Simulation summary

When ordered K₀.₅Rb₀.₅CdIrCl₆ (space group C2) is calculated with PBEsol, the energy of formation is -1.08 eV/atom.

We ran PBEsol on Zn₃BeS₂Se₂ (space group R3m) and found that its hole mass (harmonic mean over directions) is 0.361 m_e, its shear modulus (Hill average) is 35.34 GPa, its Young's modulus (Hill average) is 91.61 GPa, its elastic constant C11 is 127.7 GPa and its elastic constant C12 is 49.73 GPa.

We ran PBEsol on η-TiNi3 (space group P63/mmc) and found that its volume is 11.2 Å³/atom. When it is measured, the volume is 11.67 Å³/atom (diffraction).

When CuAu₃ (space group Pmmn) is calculated with PBEsol, the volume is 15.7 Å³/atom. As measured, CuAu3 (Pm-3m) has a volume of 17.07 Å³/atom (diffraction).

When ZnLaMg₂Sb₃ (space group P6₃/mmc) is calculated with v2-sregTM, the mean electron mass is 0.47 m_e.

We ran r²SCAN on ordered Hf₀.₇₅Ti₀.₂₅O₂ (space group I-42m) and found that its energy of formation is -3.65 eV/atom.

When CCl₃F₃Ge (space group C2/m) (+3% uniaxial strain along [100], other dimensions held) is calculated with rev-vdW-DF2, the theoretical band gap is 4.77 eV.

When Er2CCl2 (space group P-3m1) is calculated with r2SCAN+D3(BJ), the energy of formation is -1.75 eV/atom.